{"compound": "α-titanium", "experiment": "volume 17.66 Å³/atom (diffraction)", "method": "AM05", "volume [Å³ per atom]": 16.8}
{"compound": "Li2In2GeSe6", "space_group": "Cc", "method": "DFT-r2SCAN", "formation energy [eV per atom]": -0.84}
{"compound": "Ag2KSbS4", "space_group": "I-42m", "method": "HSE06, corrected for spin-orbit coupling", "calculated least direct gap [eV]": 2.36}
{"compound": "A15 IrCr3", "method": "DFT-r2SCAN", "spin moment of Cr [μB]": 2.02}
{"compound": "LuNi2B2C (lutetium nickel borocarbide)", "space_group": "I4/mmm", "method": "vdW-DF3-opt2", "net magnetic moment [μB per atom]": 0.00}
{"compound": "Pt3Ta", "space_group": "P21/m", "experiment": "volume 15.35 Å³/atom (diffraction)", "method": "revTPSS", "volume [Å³ per atom]": 15.3}
{"compound": "rock-salt lithium fluoride", "experiment": "static permittivity 9.27 (298 K, static field)", "method": "DFT-PBE", "static dielectric constant": 11.1}
{"compound": "body-centered cubic molybdenum", "experiment": "bulk modulus 261 GPa (293 K)", "method": "LAK", "bulk modulus [GPa]": 249}